Calculated properties

Within DFT (PBEsol), B3Ca3LiMgN6 (R-3m) ((0001) biaxial strain, ε = +3.6%) is found to have an elastic strain energy of 18.80 meV per atom and a mean in-plane stress (negative in compression) of 6.692 GPa.
VFeTiO5 (Cm) was studied in DFT (PBEsol), where its magnetic moment per atom equals 0.00 μB per atom.
TiWCr2C2 (P4mm) was studied in DFT-LDA, where its mean density of states in a window of roughly ±0.2 eV centred on E_F equals 0.608 states/eV per atom.
Cu6TeSe5 (P3m1) (-2% biaxial strain in the (0001) plane) was studied in PET-MAD-S 1.6 (machine-learned potential), where its elastic strain energy equals 6.752 meV per atom and its mean in-plane stress (negative in compression) equals -2.667 GPa.
Within PBE+D3, Ba2HgO4Zn (P4/mmm) is found to have a G_Hill of 16.24 GPa, a Hill Young's modulus E_H of 44.12 GPa, an elastic stiffness coefficient c11 of 112.2 GPa, an elastic stiffness coefficient c12 of 50.77 GPa, an elastic stiffness coefficient c13 of 19.33 GPa and an elastic stiffness coefficient c33 of 79.70 GPa.
In experiments on unstrained NaO2Ru (R-3m), the volume is 10.84 Å³/atom (diffraction). O3-NaO2Ru (under uniaxial strain of -1.5% in the [0001] direction) was studied in DFT (PBE), where its V/N equals 11.0 Å^3/atom.
KLaRu2O6 (P4/mmm) (+2.25% shear strain between [100] and [001]) was studied in DFT (PBE) (remark: doubtful), where its magnetic moment per atom equals 0.10 μB per atom.
As7Ga5In2 (P1) ((100) biaxial strain, ε = +2.4%) was studied in PET-MAD-S 1.6 (machine-learned potential), where its V/N equals 25.2 Å^3/atom.